{"compound": "VRu3", "space_group": "P6_3/mmc, #194", "system": "(0001) surface plane, 6.3 Å thin film", "method": "mBEEF", "calculated Eg [eV]": 0.00}
{"compound": "Hf2ZrTiN4", "space_group": "C2/m, #12", "method": "DFT (r2SCAN)", "calculated Eg [eV]": 0.00}
{"compound": "LuPO4", "space_group": "P4/nbm, #125", "experiment": "LuPO4 (I41/amd): optical gap 8.6 eV (host exciton creation energy)", "method": "r2SCAN+rVV10", "calculated Eg [eV]": 5.00}
{"compound": "Rb2AuCuTe2", "system": "(100) slab, around 8 Å in thickness, indices relative to the ordered structure's axes, outermost Rb exchanged for Tl", "method": "PBEsol+SOC", "remark": "doubtful: the gap is so narrow that the bands may be crossed or inverted", "calculated Eg [eV]": 0.02}
{"compound": "MnFe2Ni", "space_group": "P3m1, #156", "system": "(11-20) surface plane, 7.3 Å thin film", "method": "hybrid DFT (HSE06)", "calculated Eg [eV]": 0.00}
{"compound": "MgGa2SnAs4", "space_group": "I-42m, #121", "method": "B1WC", "calculated Eg [eV]": 1.19}
{"compound": "Ca2Pd2TeSeO12", "space_group": "C2, #5", "method": "optB86b-vdW", "calculated Eg [eV]": 1.86}
{"compound": "FeIr4Rh3", "space_group": "C2/m, #12", "system": "(010) surface plane, 4.0 Å thin film", "method": "DFT-PBEsol", "calculated Eg [eV]": 0.00}
{"compound": "Rb2AgAuH6", "space_group": "I4/mmm, #139", "system": "(100) surface plane, 5.8 Å thin film", "method": "MS-PBEl", "calculated Eg [eV]": 3.37}
{"compound": "MnCu4S5", "space_group": "I-4, #82", "system": "(100) surface plane, 16.2 Å thin film", "method": "DFT (r2SCAN)", "calculated Eg [eV]": 0.00}
{"compound": "RbCoBiCl6", "space_group": "P312, #149", "method": "hybrid DFT (HSE06)", "calculated Eg [eV]": 4.08}
{"compound": "Ni2GaGe2", "space_group": "Pmmn, #59", "system": "(100) surface plane, 4.0 Å thin film", "method": "DFT-PBEsol", "calculated Eg [eV]": 0.00}
{"compound": "Na2SrO2", "space_group": "P-3m1, #164", "system": "(11-20) surface plane, 5.6 Å thin film", "method": "hybrid DFT (HSE06)", "calculated Eg [eV]": 2.61}
{"compound": "PdNiSn4", "space_group": "P21/c", "system": "(010) surface, 13.9 Å film", "method": "hybrid DFT (HSE06)", "calculated Eg [eV]": 0.00}
{"compound": "AuAsO4", "space_group": "C2/c, #15", "method": "DD-r2SCANH", "calculated Eg [eV]": 4.47}
{"compound": "AgRa2ReS2O4", "space_group": "I4/mmm, #139", "method": "DFT-PBEsol", "calculated Eg [eV]": 0.71}
{"compound": "CaZnSn", "space_group": "P6_3mc, #186", "system": "(10-10) surface plane, 4.0 Å thin film", "method": "hybrid DFT (HSE06)", "calculated Eg [eV]": 0.00}
{"compound": "MgCd2Se3", "space_group": "Imm2, #44", "method": "DFT (r2SCAN)", "calculated Eg [eV]": 1.70}
{"compound": "SrCa2Ir", "space_group": "Cmcm", "system": "(001) surface, 9.2 Å film", "method": "mBEEF", "calculated Eg [eV]": 0.00}
{"compound": "Sc3PdAl3Si2", "space_group": "P-62m", "method": "OFR2", "calculated Eg [eV]": 0.00}
{"compound": "Ta5Mo3", "space_group": "C2/m, #12", "method": "r2SCAN+SOC", "calculated Eg [eV]": 0.00}
{"compound": "BaMgPtGe2", "space_group": "I-4m2", "method": "DFT-PBEsol", "calculated Eg [eV]": 0.00}
{"compound": "MnAuZn2", "space_group": "I-4m2, #119", "system": "(100) surface plane, 6.0 Å thin film", "method": "HSE12s", "calculated Eg [eV]": 0.00}
{"compound": "SrCuCl4", "space_group": "I4/mcm, #140", "method": "DFT (r2SCAN)", "calculated Eg [eV]": 0.67}
{"compound": "PdPtS4", "space_group": "Fdd2", "method": "DFT-PBEsol", "calculated Eg [eV]": 0.00}
{"compound": "La4As2TeS", "space_group": "Imma, #74", "system": "(110) surface plane, 9.2 Å thin film", "method": "hybrid DFT (HSE06)", "calculated Eg [eV]": 0.00}
{"compound": "In4AlAs3Sb2", "space_group": "Cm, #8", "method": "hybrid DFT (HSE06)", "calculated Eg [eV]": 0.24}
{"compound": "TiNbSi", "space_group": "P-62m", "system": "(10-10) surface, 5.9 Å film", "method": "hybrid DFT (HSE06)", "calculated Eg [eV]": 0.00}
{"compound": "AlB2-type VB2", "system": "(10-11) surface plane, 7.8 Å thin film", "experiment": "bulk VB2 (P6/mmm): band gap 0 eV (a metal, no gap)", "method": "hybrid DFT (HSE06)", "calculated Eg [eV]": 0.00}
{"compound": "Sn2SSe", "space_group": "Pmc2_1, #26", "system": "freestanding sheet, 1 ML", "method": "rev-vdW-DF2", "calculated Eg [eV]": 1.19}
{"compound": "Cd2Hg2SiGeSe8", "space_group": "C2", "method": "DD-RSH-CAM", "calculated Eg [eV]": 2.06}
{"compound": "Ca6Sc2N2Bi3Sb", "space_group": "C2, #5", "method": "hybrid DFT (HSE06)", "calculated Eg [eV]": 0.31}